Simulation summary

| crystal | space group | system | theory | result | measured |
|---|---|---|---|---|---|
| MgCdHg2Se4 | Pmm2 | - | PBEsol | total energy with respect to the I-42m-ordered phase -0.573 meV atom⁻¹ | - |
| CaBeSe2 | I-42d | - | PET-OMat-S (machine-learned potential) | elastic stiffness coefficient c11 112.1 GPa; elastic stiffness coefficient c12 43.63 GPa; elastic stiffness coefficient c13 35.55 GPa; elastic stiffness coefficient c33 28.21 GPa; elastic stiffness coefficient c44 21.71 GPa | - |
| La2MnIr3P4 | P-4m2 | - | r2SCAN | K_0 169 GPa | - |
| CuMn2InTe4 | I-42m | - | HSE06 | calculated direct band gap 1.871 eV; hole effective mass (harmonic mean over directions) 0.404 m₀; maximum atom-resolved spin moment 4.596 μB | - |
| Na2MgCl2Br2 | Cmmm | - | HSE06 | calculated band-gap energy 5.80 eV | - |
| GaAl4N5 | I4/m | -4.5% uniaxial strain along [100] | mBJ | hole effective mass (harmonic mean over directions) 0.653 m₀ | - |
| 1T-PdSe2 | P-3m1 | +2.4% uniaxial strain along [0001] | HSE06 | calculated band-gap energy 0.00 eV | PdSe2 (orthorhombic, Pbca): band gap 0.4 eV (polycrystal, thermal gap, p-type) |
| KBaMo6Se6 | P-6 | - | optPBE-vdW | heat of formation -0.80 eV per atom | - |
| Cr2B3 | Cmcm | -1% uniaxial strain along [010] | BEEF-vdW | mean atomic volume 7.8 Å3/atom | unstrained Cr2B3 (Cmcm): volume 8.10 Å³/atom (diffraction) |
| RbNa2Au3BiP | R3m | - | PBEsol | heat of formation -0.35 eV per atom | - |
| Nb8Cr | I4/mmm | - | r2SCAN | mean density of states in a window of roughly ±0.2 eV centred on E_F 1.347 states/eV per atom | - |
| Fe2Pt7 | P-31m | - | EAM (force field) | elastic stiffness coefficient c44 63.49 GPa; Hill-averaged Poisson ratio 0.377; polycrystalline longitudinal sound velocity 4.321 km/s; isotropic aggregate V_S 1.919 km/s; Θ_D (elastic) 267.4 K | - |
| Ag3HfF7 | Cm | +2.4% uniaxial strain along [100], other dimensions held | r2SCAN | conduction-band effective mass 0.65 m₀ | - |
| LuOH | F-43m | - | PBEsol | K_0 143 GPa | - |
| Ag4CaBi2 | C2/m | - | PBEsol | calculated band-gap energy 0.00 eV | - |
| PtNi7 | P-6m2 | - | r2SCAN | cell parameter a 5.018 Å; unit cell dimension c 4.137 Å; density ρ 11.15 g/cc; average nearest-neighbor distance 2.481 Å; minimum first-shell distance around Pt 2.509 Å; distance from platinum to the furthest atom in its first coordination sphere 2.545 Å | - |
| PbZrN2 | R-3m | - | r2SCAN | hole effective mass (harmonic mean over directions) 0.334 m₀ | - |
| MnCo2Pb | Fm-3m | -1.5% uniaxial strain along [001] | MS-B86bl | mean density of states in a window of roughly ±0.2 eV centred on E_F 0.550 states/eV per atom; ⟨v_F⟩ 4.252 10⁵ m/s; spin polarisation in the vicinity of the Fermi level 7.36 %; maximum atom-resolved spin moment 3.490 μB; total energy per atom referenced to zero strain 1.250 meV atom⁻¹; uniaxial stress (tension positive) -1.993 GPa | - |
| TaAu3 | Fm-3m | - | HSE06 | mean atomic volume 17.2 Å3/atom | - |
| RbKLiAs | P21/m | - | HSE06 | conduction-band effective mass 0.18 m₀ | - |
| Mg2GaAl3O8 | R3m | - | HSE06 | heat of formation -2.92 eV per atom | - |
| Hf4B2GeZn | P-6m2 | - | HSE06 | heat of formation -0.46 eV per atom | - |
| CdPbAs2 | Amm2 | - | PBEsol | mean atomic volume 29.6 Å3/atom | - |
| Zr2GeSb3 | P-4m2 | - | r2SCAN | calculated band-gap energy 0.00 eV | - |